Crystal & Space group & Case & Functional & Volume [Å3/atom] & measured \\
\hline
B2 YZn & Pm$\bar{3}$m, #221 & - & r²SCAN & 22.7 & volume 22.90 Å³/atom (diffraction) \\
AgAl3 & Pm-3m & - & PET-OMAD-S (machine-learned potential) & 16.3 & - \\
half-Heusler TiPtGe & - & - & optB88-vdW & 18.0 & - \\
D022 TaAl3 & I4/mmm & - & PET-OMAD-S (machine-learned potential) & 15.6 & volume 15.75 Å³/atom (293 K, diffraction) \\
antifluorite rubidium sulphide & - & ε$_{biax}$ = +0.8% in the (001) plane & MS2 & 39.2 & unstrained Rb2S (Fm-3m): volume 37.31 Å³/atom (diffraction) \\
TiCd intermetallic & P4/nmm, #129 & - & r²SCAN & 18.8 & volume 18.88 Å³/atom (diffraction) \\
GeSiC2 & P-4m2 & -0.5% uniaxial strain along [001] & vdW-DF-cx & 11.3 & - \\
galena (PbS) & Fm-3m & +3% biaxial strain in the (111) plane & WC & 26.8 & unstrained PbS (Fm-3m): volume 26.15 Å³/atom (diffraction) \\